Crystal  Symmetry  System  lab value  Theory  Remark  Result
CuAu-ordered GaAlAs₂  -  -  -  DFT (LDA)  -  cell volume per atom 22.3 Å3/atom
orthorhombic ZrSiGe₂  Pmm2, no. 25  -  -  DFT-PBEsol  -  formation energy 0.16 eV/atom
rhombohedral Ni₃Cu₃Sn₂  R-3m, no. 166  at 16 gigapascals  -  DFT-PBE  -  cell volume per atom 12.5 Å3/atom
rhombohedral Mn₂NiCuSb₂  R3m, no. 160  uniaxial strain ∥ [0001]: +0.8%  -  DFT-PBEsol  -  cell volume per atom 17.3 Å3/atom
CuInSe2  P-4m2  at 2 GPa  CuInSe2 (I-42d) at ambient pressure: shear modulus = 21.81 GPa (polycrystal, 295 K, from pulse-echo speeds of sound); CuInSe2 (chalcopyrite, I-42d) at ambient pressure: Young's modulus = 68.8 GPa (ultrasound)  DFT (LDA)  doubtful: the k-mesh, or the interpolation on it, may be too coarse  Voigt–Reuss–Hill shear modulus 21.84 GPa; Hill-averaged Young's modulus 59.94 GPa; C11 115.2 GPa; C12 50.99 GPa; C13 68.62 GPa; C33 96.57 GPa
orthorhombic Ti₃Hf₂W₃Si₈  Pmm2, no. 25  -  -  PET-OMat-S (machine-learned potential)  -  Voigt–Reuss–Hill shear modulus 50.43 GPa; Hill-averaged Young's modulus 136.5 GPa
TaReS2Se2  P-6m2  -  -  DFT (LDA)  -  cell volume per atom 18.7 Å3/atom
hexagonal close-packed nickel  -  (0001) biaxial strain, ε = +1.5%  -  revPBE  -  lowest zone-center optical phonon frequency (negative if imaginary) 133.0 cm⁻¹
rhombohedral PbB₂SnO₆  R-3, no. 148  -  -  GW (G0W0 from PBE)  -  calculated smallest direct gap 5.982 eV
tetragonal LaRh₂InSb  I4mm, no. 107  -  -  MACE-MPA-0 (machine-learned potential)  -  Voigt–Reuss–Hill shear modulus 21.75 GPa; Hill-averaged Young's modulus 59.59 GPa; C11 94.01 GPa; C12 59.92 GPa; C13 69.20 GPa; C33 108.0 GPa
cubic MoMg  Pm-3m, no. 221  same cell size and shape as TiMg  -  MACE-MPA-0 (machine-learned potential)  -  C11 15.10 GPa; C12 72.52 GPa; C44 75.66 GPa
monoclinic Sc₃Ga₂AlN₆  Cm, no. 8  (100) biaxial strain, ε = +0.8%  -  DFT-PBE  -  maximum distance from Sc to its first-shell neighbors 2.138 Å; εzz (z normal to the (100) plane) -0.582 %
monoclinic CuCdZn₂O₄  Pm, no. 6  -  -  MACE-MPA-0 (machine-learned potential)  -  compression modulus 112 GPa
orthorhombic Sn₂Pb₂Se₃Te  Pmmm, no. 47  -  -  DFT (LDA)  -  calculated energy gap 0.00 eV
tetragonal RuNiGa₂  P4/mmm, no. 123  -  -  revPBE  -  cell volume per atom 13.6 Å3/atom
LuYAl2O6  P4/mmm  -  -  DFT-PBEsol  -  density ρ 7.022 g/cm3; average nearest-neighbour interatomic distance 1.976 Å; a-axis lattice constant 3.658 Å; lattice parameter c 7.314 Å; average distance from the Lu site to its 12 nearest neighbors 2.576 Å
TiNbAl2  Fm-3m  -  -  DFT-PBEsol  -  cell volume per atom 16.1 Å3/atom
tetragonal HZO  P-4m2, no. 115  (001) biaxial strain, ε = +1%  -  DFT-PBE  without LO-TO splitting  highest optical phonon frequency at Γ 630 cm⁻¹
CuPt-type InGaAs₂  -  (0001) biaxial strain, ε∥ = +1%, ε⊥ = 0  unstrained Ga0.5In0.5As (alloy, F-43m): band gap = 0.81 eV  DFT-HSE06  -  calculated energy gap 0.16 eV
GeO2  Fm-3m  -  GeO2 (phase not stated): formation enthalpy = -138.7 kcal/mol (crystalline)  MACE-MPA-0 (machine-learned potential)  -  formation energy -1.22 eV/atom
trigonal InGaAl₄As₆  P3m1, no. 156  -  -  PET-OMat-S (machine-learned potential)  -  lowest zone-center optical phonon frequency (negative if imaginary) 34.87 cm⁻¹
tetragonal ZrTa₂  I4/mmm, no. 139  uniaxial strain ∥ [001]: +3%  -  DFT-PBE  -  cell volume per atom 20.0 Å3/atom
rhombohedral HfTa₂Nb₂N₅  R3m, no. 160  -  -  DFT-r2SCAN  -  formation energy -1.21 eV/atom
HfTi7N8  P2/m  -  -  LAK  -  density of states within about 0.4 eV of the Fermi energy 0.385 states/eV per atom